| compound | space group | system | measured | method | remark | result |
|---|---|---|---|---|---|---|
| monoclinic LaLuSi2O7 | #5 | - | - | DFT-PBE | doubtful | m_h* (harmonic average over directions) 1.937 m₀ |
| orthorhombic Ta2NbVO10 | #25 | - | - | DFT (r2SCAN) | - | m_h* (harmonic average over directions) 2.340 m₀ |
| sulphohalite (Na6S2O8FCl) | - | - | - | MS2 | doubtful | m_h* (harmonic average over directions) 5.545 m₀ |
| monoclinic Cs4Cr2S5 | #8 | - | - | DFT-PBEsol | doubtful | m_h* (harmonic average over directions) 4.313 m₀ |
| trigonal ordered In0.25Ga0.25Al0.5N | #156 | - | - | optB86b-vdW | - | m_h* (harmonic average over directions) 0.762 m₀ |
| SnHfSi2O8 | P3m1 | on the lattice of SnGeSi2O8 | - | DFT-PBE | - | m_h* (harmonic average over directions) 2.224 m₀ |
| trigonal ordered Cd0.5Zn0.5S | #156 | - | - | DFT-PBE | - | m_h* (harmonic average over directions) 0.392 m₀ |
| rhombohedral ordered LiTa0.5Nb0.5O3 | #148 | - | - | PBE+U | - | m_h* (harmonic average over directions) 1.729 m₀ |
| Mg3HgF8 | Pmmm | - | - | DFT (LDA) | doubtful | m_h* (harmonic average over directions) 1.581 m₀ |
| monoclinic disodium carbonate | - | +2% uniaxial strain parallel to [001] | - | DFT-PBEsol | doubtful | m_h* (harmonic average over directions) 2.865 m₀ |
| monoclinic GeSn2N4 | #11 | +2% uniaxial strain parallel to [001] | - | AM05 | doubtful: the gap is so narrow that the bands may be inverted | m_h* (harmonic average over directions) 3.533 m₀ |
| LiInO2 | I41/amd | +2.4% biaxial strain in the (001) plane | - | DFT-PBEsol | doubtful | m_h* (harmonic average over directions) 1.364 m₀ |
| rhombohedral sodium metaniobate (NaNbO3) | #161 | +0.75% uniaxial strain parallel to [0001] | - | optB86b-vdW | doubtful | m_h* (harmonic average over directions) 2.833 m₀ |
| monoclinic ordered Ga0.5Al0.5P0.875Sb0.125 | #6 | - | - | DFT (r2SCAN) | - | m_h* (harmonic average over directions) 0.247 m₀ |
| cubic perovskite barium zirconium oxide | - | +1.2% uniaxial strain parallel to [111] | - | DFT (LDA) | doubtful | m_h* (harmonic average over directions) 1.188 m₀ |
| tetragonal PbGeTi2O6 | #123 | at p = 5 GPa | - | DFT (LDA) | - | m_h* (harmonic average over directions) 0.399 m₀ |
| InGa2P3 | P3m1 | +1.5% biaxial strain in the (0001) plane | - | DFT-PBEsol | - | m_h* (harmonic average over directions) 0.179 m₀; strain energy 4.743 meV per atom; average in-plane stress (tensile positive) 2.364 GPa |
| InSc2BN4 | Cm | +0.75% biaxial strain in the (010) plane | - | RPBE | doubtful: this method may have relaxed the cell to another structure than the given one | m_h* (harmonic average over directions) 1.248 m₀; strain energy 0.342 meV per atom; average in-plane stress (tensile positive) 0.641 GPa |
| rhombohedral Ba2BiTaO6 | #148 | - | - | DFT-PBEsol | doubtful | m_h* (harmonic average over directions) 0.412 m₀ |
| 2H-WSe2 | P63/mmc | +1% biaxial strain in the (0001) plane | WSe2 (2H (Bernal-stacked) bilayer, P63/mmc): hole mass = 0.38 m_e (few layers, 2 layers, scanning SET compressibility) | DFT (LDA) | - | m_h* (harmonic average over directions) 0.792 m₀; strain energy 2.935 meV per atom; average in-plane stress (tensile positive) 2.366 GPa |
| tetragonal BaPbSn2O6 | #123 | - | - | DFT-PBEsol | doubtful | m_h* (harmonic average over directions) 1.415 m₀ |
| trigonal carborundum (SiC) | #156 | +3% uniaxial strain parallel to [0001] | unstrained SiC (4H, P63mc): hole mass = 1 m_e (density-of-states) | DFT (r2SCAN) | - | m_h* (harmonic average over directions) 0.562 m₀ |
| Sb2SSeI2 | - | sheet, -1.5% biaxial strain in its plane | - | r2SCAN+D3(BJ) | doubtful | m_h* (harmonic average over directions) 0.926 m₀ |
| orthorhombic LiAlHf2O6 | #25 | - | - | LAK | doubtful | m_h* (harmonic average over directions) 1.919 m₀ |